Computed values

* green phase Er211: DFT-r2SCAN a-axis length 12.057 Å, b-axis length 5.615 Å, c 7.076 Å; vs experimental value: a = 12.142, b = 5.646, c = 7.107 Å (diffraction, on the paper's own axes)
* terbium orthoferrite (TbFeO3) (space group #62): DFT-PBE (remark: 4f moments left out) Fe spin magnetic moment m_s 3.54 μB; vs experimental value: ordered moment = 4.8 μB (for Fe, 1.5 K, neutron diffraction)
* ytterbium telluride (YbTe) (space group #225): SCAN ΔH_f -1.69 eV per atom
* rock-salt AgF (space group Fm-3m): HSEsol top Γ-point phonon frequency ν_max with the long-range dipole-dipole (LO-TO) correction 305 cm-1, ω_LO(Γ) 305 cm-1; vs experimental value: zone-centre LO phonon = 320 cm⁻¹ (NaCl structure)
* Fe2TiO4 (space group Imma): BEEF-vdW a-axis length 5.924 Å, b-axis length 6.030 Å, c 8.681 Å
* platinum (Pt) (space group #225): BLYP sound velocity, longitudinal 3.51 km s⁻¹, S-wave velocity V_S 1.25 km s⁻¹, Debye temperature θ_D 165 K; vs experimental value: longitudinal speed of sound = 4.131 km/s (298 K, quasi-isotropic), transverse speed of sound = 1.73 km/s (293 K), Debye temperature = 230 K (approximate value)
* rock-salt AgBr (space group Fm-3m): revPBE bulk modulus B 30 GPa; vs experimental value: bulk modulus = 40.6 GPa (rock salt, 298 K, adiabatic, ultrasonic pulse)
* orthorhombic I (space group Cmce): DFT-r2SCAN crystal cohesive energy 1.25 eV per atom; vs experimental value: cohesive energy = 1.11 eV per atom (298 K)
* antifluorite magnesium germanide (space group #225): BLYP high-frequency dielectric constant 17.0; vs experimental value: electronic permittivity = 13.9
* K2PdSe10 (space group #55): B3LYP (remark: it relaxed far from the starting structure) ΔH_f -0.47 eV per atom
* NaInSe2 (space group R-3m): revTPSS volume 24.1 A^3/atom; vs experimental value: volume = 23.79 Å³/atom (diffraction)
* silver orthoperiodate (Ag5IO6) (space group #167): revPBE a-axis length 6.106 Å, c 33.163 Å; vs experimental value: a = 5.937, c = 32.147 Å (diffraction)
* B2 YMg: r²SCANh G (polycrystalline average) 27.2 GPa, aggregate Young's modulus 67.9 GPa, isotropic Poisson ratio ν 0.248, C11 61.4 GPa, C12 36.6 GPa, C13 36.6 GPa; vs experimental value: shear modulus = 26.8 GPa (Voigt average from measured stiffnesses), C11 = 53.3 GPa, C12 = 36.4 GPa
* sodium ditungstate (Na2W2O7) (space group #64): r²SCAN0 computed E_g^dir 6.68 eV
* beta-lead fluoride: revPBE high-frequency dielectric constant 3.22; vs experimental value: electronic permittivity = 2.9 (fluorite, approximate value)
* calcite-type cadmium carbonate: vdW-DF2 C33 90.6 GPa, C44 30.5 GPa, C66 40.9 GPa
* tetragonal thallium indium ditelluride: LAK ΔH_f -0.53 eV per atom
* anti-NiAs-type chromium monohydride: DFT-PBEsol C33 510 GPa, C44 208 GPa, C66 145 GPa
* KCu3S2 (space group #12): BEEF-vdW computed E_g 0.51 eV; vs experimental value: band gap = 1.46 eV (powder, UV-vis absorption)
* L12 Zr3Al: r²SCAN0 volume 20.8 A^3/atom; vs experimental value: volume = 21.18 Å³/atom (diffraction)
* KTaO3 (space group Pm-3m), on the r2SCAN structure: r²SCAN0 computed E_g 4.64 eV; vs experimental value: band gap = 3.4 eV
* iron chromite (FeCr2O4) (space group #227): MS2 computed E_g 1.08 eV; vs experimental value: FeCr2O4 (Fddd): band gap = 2.5 eV (single crystal, 10 K, optical conductivity onset from reflectivity)
* InI (space group Cmcm): revPBE+D3 static dielectric constant 34.1; vs experimental value: static permittivity = 25.7
* NaV2O5 (space group Pmmn): B3LYP (remark: in its own antiferromagnetic order) magnetization M 0.00 μB per atom